| formula | space group | system | functional | volume per atom [Å3/atom] | observed |
|---|---|---|---|---|---|
| Nb2PdSi2 | #71 | - | LDA | 14.8 | - |
| Na2ScO6I | #148 | - | SOGGA | 11.7 | - |
| gray selenium | - | +1.5% (0001) biaxial strain | rev-vdW-DF2 | 25.8 | unstrained Se (P3121): volume = 27.26 Å³/atom (diffraction) |
| WZr3Se4Te4 | #156 | - | SCAN+rVV10 | 26.6 | - |
| Mg2AgZn2Hg | C2/m | +0.75% biaxial strain in the (001) plane | BEEF-vdW | 19.8 | - |
| Cd4S3Te | #8 | -1.5% axial strain in the [100] direction | PBEsol | 26.7 | - |
| KAgZn3O4 | #8 | - | HSE06 | 13.7 | - |
| Ba2SiO4 (barium orthosilicate) | #70 | - | HSE06 | 17.5 | Ba2SiO4 (Pnma): volume = 15.84 Å³/atom (diffraction) |
| Ag2ZnGa | #69 | - | HSE06 | 16.6 | - |
| Ca2VAsO7 | #8 | - | PBEsol | 14.4 | - |
| KHS (potassium hydrosulfide) | #11 | - | PET-OMat-S (machine-learned potential) | 24.1 | - |
| Hf2VPt | #225 | - | PBEsol | 17.2 | - |
| Sr2AgCuAs2 | #187 | - | r2SCAN0 | 23.6 | - |
| BeZn2Te3 | #44 | - | BLYP+U | 28.8 | - |
| CsKRb2Ag4Te4 | #107 | - | MACE-MPA-0 (machine-learned potential) | 34.4 | - |
| TiMoSSe3 | #156 | +0.8% (0001) biaxial strain | vdW-DF3-opt2 | 20.6 | - |
| B2NP | #26 | +1.2% (001) biaxial strain | PET-OMat-S (machine-learned potential) | 8.9 | - |
| Mg2SeTe | #156 | at 1.5 GPa | r2SCAN | 28.8 | - |
| Zr3GeO8 | #121 | - | rigid-ion Morse (force field) | 11.1 | volume = 10.91 Å³/atom (diffraction) |
| Mg2MoWSe8 | #5 | - | vdW-DF-cx | 24.9 | - |
| Mg2ScCu3 | P4/mmm | - | vdW-DF-cx | 15.8 | - |
| Y2SSe2 | Immm | - | PBEsol | 26.8 | - |
| In2Ga2As3P | C2 | - | PET-OMAD-S (machine-learned potential) | 24.6 | - |
| MgCN2 | R-3m | +2% uniaxial strain along [0001] | PET-MAD-S 1.6 (machine-learned potential) | 11.0 | - |